Simulation summary

2H-AgAlO2, +3% strain along the [0001] axis, no transverse cell relaxation; DFT (PBEsol); strain energy 13.72 meV per atom; axial stress under uniaxial loading (tensile positive) 13.20 GPa
CsAg2RhF6 [No. 148], uniaxially strained by +0.8% along [11-20]; rev-vdW-DF2; strain energy 0.160 meV per atom; axial stress under uniaxial loading (tensile positive) 0.320 GPa
Al2SeS [P3m1]; r2SCAN+D3(BJ)-ATM; volume per atom 23.4 Å^3/atom
TiSiO4 [No. 119]; r2SCAN+D3(BJ)-ATM; volume per atom 10.0 Å^3/atom
2H-WSe2 [No. 194], [1-100]–[11-20] shear strain: +6.75%; rVV10; calculated minimum vertical band gap 1.389 eV [measured: unstrained WSe2 (P63/mmc): smallest direct gap 1.69 eV (0 K, reflectance of the A exciton)]
BeSe [P42/mnm], -2% uniaxial strain along [001]; GFN1-xTB (tight binding); strain energy 3.999 meV per atom; axial stress under uniaxial loading (tensile positive) -3.631 GPa
Ca2AuSb [P4/mmm]; PET-OMat-S (machine-learned potential); compression modulus 42 GPa
ordered Sr2.5Ca0.5Ag2Hg [No. 12]; hybrid DFT (HSE06); enthalpy of formation -0.31 eV/atom
Al5P3Se3 [Pmm2]; DFT (PBEsol) (remark: doubtful); CBM effective mass 0.37 m0
La3As2Bi [P-3m1]; optB88-vdW; enthalpy of formation -1.44 eV/atom
Mn5Al3 [No. 229]; PBEsol+SOC; electronic density of states near the Fermi level (within about 0.2 eV) 1.184 states/eV per atom; maximum local spin moment 2.831 μB; magnitude of the largest atomic orbital magnetic moment 0.018 μB
RbAu5 [P6/mmm]; DFT-LDA; electronic density of states near the Fermi level (within about 0.2 eV) 0.227 states/eV per atom
KNa2As [No. 59]; DFT (r2SCAN); maximum phonon frequency at Γ (simulation cell) 220.8 cm⁻¹
Ru2ZrN [Cmmm]; DFT (PBEsol); compression modulus 241 GPa
K2NaSb [F-43m]; DFT (PBEsol); CBM effective mass 0.10 m0
Ag2AuCoO4 [No. 6], in the unit cell of Na2AuCoO4; DFT-LDA; net magnetic moment μ 0.00 Bohr magnetons per atom